DFT results

DFT-PBEsol run on AlNiIrCo in #47 finished: calculated band gap = 0.00 eV
LAK run on In4GaAsSb4 in R-3m, at 2 GPa finished: calculated band gap = 0.00 eV
DFT-PBEsol run on Ga₃InAl₂Sb₆ in #157, +2.4% biaxial strain in the (0001) plane, other dimensions held finished: calculated band gap = 0.00 eV
mBJ run on Sn₃PbBa₂O₉ in #123 finished: calculated band gap = 2.72 eV
DFT-HSE06 run on sulvanite copper niobium sulfide in #215 finished: calculated band gap = 2.65 eV
HSE06@PBE run on zinc metaphosphate (ZnP₂O₆) in #15 finished: calculated band gap = 6.67 eV
GW (G0W0 from PBE) run on rutile germanium(IV) oxide in #136, +1.5% biaxial strain in the (001) plane finished: calculated band gap = 2.63 eV [experimental value: unstrained GeO2 (rutile, P42/mnm): band gap = 4.68 eV (10 K, optical absorption)]
PBE0@PBE run on MoW₂S₆ in #156, +1.5% biaxial strain in the (0001) plane finished: calculated band gap = 1.80 eV
DFT-HSE06 run on Ge₃Si in #156, -1.5% uniaxial strain along [0001] finished: calculated band gap = 0.50 eV
revPBE+D3(BJ) run on PbSiI₆ in #5 finished: calculated band gap = 0.53 eV
DFT-PBE run on Ti₂CaSrO₆ in #123 finished: calculated band gap = 1.83 eV
DFT-PBEsol run on HgFe2S4 in Fd-3m finished: calculated band gap = 0.00 eV
HSE06@PBE run on ZnTe in P63mc, +1% biaxial strain in the (0001) plane finished: calculated band gap = 2.08 eV [experimental value: unstrained ZnTe (phase not stated): band gap = 2.26 eV (300 K, direct; zincblende and wurtzite not distinguished)]
DFT-PBE run on TiZrS₄ in #115, at 4 GPa (remark: doubtful: the gap is so narrow that the bands may be crossed or inverted) finished: calculated band gap = 0.13 eV
DFT (LDA) run on BN in P-6m2 finished: calculated band gap = 4.19 eV [experimental value: optical gap = 6.04 eV (deep-UV cryogenic micro-photoluminescence of the exciton)]
HSE06@PBE run on Mo₃WSe₂Te₆ in #156, +0.75% uniaxial strain along [0001] finished: calculated band gap = 0.75 eV
HSE06@PBE run on SnGe₂N₄ in #74, +1.5% biaxial strain in the (001) plane finished: calculated band gap = 1.27 eV
vdW-DF-C09 run on anatase titanium(IV) oxide finished: calculated band gap = 2.02 eV [experimental value: band gap = 3.4 eV]
HSE03 run on ZrFe₂PbO₆ in #146 finished: calculated band gap = 2.52 eV
HSE06@PBE run on SnHfSe₄ in #164, +1.6% biaxial strain in the (0001) plane finished: calculated band gap = 0.93 eV
DFT-PBE run on Al₂NiCu₂Ag₃ in #38 finished: calculated band gap = 0.00 eV
DFT-PBEsol run on NiPtW₂ in #47, +0.5% biaxial strain in the (001) plane finished: calculated band gap = 0.00 eV
vdW-DF-cx run on WMo2N3 in P-3m1 finished: calculated band gap = 0.00 eV
rev-vdW-DF2 run on PtTiS₂Se₂ in #10, on the lattice of ZrPtS2Se2 (remark: doubtful: the gap is so narrow that the bands may be crossed or inverted) finished: calculated band gap = 0.04 eV
rVV10 run on Sn₃ZrS₈ in #164, on the lattice of ZrSn3Se8 finished: calculated band gap = 0.80 eV
WC run on AlSc₄N₅ in #166, +2.4% uniaxial strain along [0001], other dimensions held finished: calculated band gap = 0.15 eV
DFT-r2SCAN run on AlGaInSb₃ in #1, Cm order with 71% unlike pairs finished: calculated band gap = 0.67 eV
HSE06@PBE run on CdLi₂SiO₄ in #12, +2.4% biaxial strain in the (001) plane, other dimensions held finished: calculated band gap = 3.86 eV
HSE06@PBE run on BiCsF₄ in #166, at 6 GPa finished: calculated band gap = 6.07 eV
GW (G0W0 from LDA) run on wurtzite magnesium monoxide in #186, +3.38% shear strain between [1-100] and [11-20] finished: calculated band gap = 5.99 eV [experimental value: unstrained MgO (Fm-3m): band gap = 7.67 eV (ground-state structure, not zinc-blende; at Γ)]
GFN1-xTB (tight binding) run on boron monoarsenide (BAs) in #187 finished: calculated band gap = 0.44 eV [experimental value: BAs (zincblende, F-43m): band gap = 1.82 eV]
HSE06@PBE run on TaLa₂AsO₈ in #8 finished: calculated band gap = 3.97 eV